DFT results

Within PBEsol+D3(BJ), Al1 Ga2 Sb3 in P3m1 is found to have a hole conductivity effective mass (directional harmonic mean) of 0.083 m₀.

Within PBE+D2, Ga1 N2 Sc1 in P3m1 is found to have a calculated bandgap of 2.07 eV.

Al6 Nb1 Ta1 in Cmmm was studied in DFT (r2SCAN), where its Debye temperature derived from elastic moduli equals 588.1 K.

2H-ZnSe (biaxial ε∥ = +0.75%, (0001) plane) was studied in Stillinger-Weber (force field), where its volume per atom equals 23.0 Å^3/atom. Experimentally, unstrained ZnSe (P63mc) has a volume of 22.39 Å³/atom (diffraction).

Within DFT-PBE, Al5 Cu3 in Pm (biaxial ε∥ = -2.4%, (001) plane) is found to have a distance from aluminum to the furthest atom in its first coordination sphere of 3.045 Å and a strain along the (001) plane normal of 2.872 %.

Within DFT-PBE, Pb6S5Te in P3m1 is found to have a hole conductivity effective mass (directional harmonic mean) of 0.317 m₀.

Within DFT (LDA), S3 Sb4 Te3 in Immm (at a pressure of 2 GPa) is found to have an a of 3.705 Å, a b-axis length of 5.864 Å, a c of 22.78 Å, a D_calc of 6.483 g cm⁻³, an average nearest-neighbor distance ⟨dNN⟩ of 2.801 Å and a shortest Sb–X distance (X in the first shell) of 2.689 Å.

Within r2SCAN+D3(BJ), cubic HgTe in F-43m (remark: without LO-TO splitting) is found to have a top zone-centre optical mode of 106 1/cm. When HgTe (zinc blende, F-43m) is measured, the highest zone-centre phonon is 116 cm⁻¹ (film, 1.5 K, resonant Raman scattering).